Compound	Symmetry	System	lab value	Functional	Remark	Computed band gap E_g [eV]
(010) disilicon dinitride oxide surface	#36	11.1 Å thick	-	PBE0@PBE	-	5.28
(110) CoMo₂S₄ surface	#12	9.2 Å thick	-	BLYP	-	0.00
Al₂GaPAs₂	#156	-	-	GGA-PBEsol	-	1.21
BaSrHf2O6	I-42m	-	-	LDA+U	-	3.66
Cu₄ScY₃	#229	-	-	r²SCAN	-	0.00
arsenic tritelluride	#12	atomically thin sheet, 4-layer slab	bulk As2Te3 (C2/m): band gap 1.0 eV (298 K)	HSE06@PBE	-	0.73
2H-niobium diselenide	-	atomically thin sheet, 1L	bulk NbSe2 (P63/mmc): band gap 0 eV (a metal, no gap)	r2SCAN+D3(BJ)	-	0.00
cesium hexachloropalladate(IV)	#225	-	-	HSE06@PBE	-	2.69
(112̄0) AlZnScO₄ surface	#160	6.5 Å thick	-	GGA-PBEsol	-	2.62
RuSc	-	(110)-cut slab, film thickness ~9 Å	-	r²SCAN	-	0.00
(112̄0) ordered In₀.₅Al₀.₅N surface	#160	5.0 Å thick	In0.5Al0.5N (alloy, wurtzite, P63mc): optical gap 2.56 eV (film, sputtered on sapphire, degenerate n-type 10^20-10^21 cm-3, Burstein-Moss shifted)	GGA-PBEsol	-	0.53
(110) B2 CdSr surface	-	16.9 Å thick	-	r²SCAN	-	0.00
(110) B2 cobalt aluminide surface	-	8.1 Å thick	bulk CoAl (Pm-3m): band gap 0 eV (metallic, no gap)	GGA-PBE	-	0.00
GaInO₃	#161	-	GaInO3 (β-Ga2O3 type, C2/m): band gap 3.3 eV (approximate)	HSE	-	3.40
(112̄0) SnHgN₂ surface	#160	5.4 Å thick	-	GGA-PBEsol	doubtful: the gap is so narrow that the bands may be crossed or inverted	0.11
HfGe2	Cmcm	(001) surface, 3.7 Å film	bulk HfGe2 (Cmcm): band gap 0 eV (a metal, no gap)	r²SCAN	-	0.00
ordered Hg₀.₇₅Zn₀.₂₅S	#38	-	-	GGA-PBEsol	-	0.00
Sb₃GaSeS₃Te₂	#8	atomically thin sheet, 2-layer slab	-	r2SCAN+D3(BJ)	-	0.23
quartz (silica)	#154	(0001)-oriented surface, 5.5 Å thick	bulk SiO2 (hexagonal, P3121): band gap 8.9 eV (direct)	GGA-PBEsol	-	3.54
RbAlO2	Pna21	(010) surface, 11.9 Å film	-	GGA-PBE	-	2.80
magnesium oxide	#136	-	MgO (rock salt, Fm-3m): band gap 7.83 eV	HSE06@PBE	-	5.22
Rh₅Ir	-	(100)-cut slab, ~13 Å thick ({111} of the parent cubic lattice), outermost Rh replaced by Pt	-	DFT-LDA	-	0.00
potassium peroxide	#189	-	-	DFT-LDA	-	2.24
PtSnS₄	#10	atomically thin sheet, 2-layer slab	-	rev-vdW-DF2	-	1.28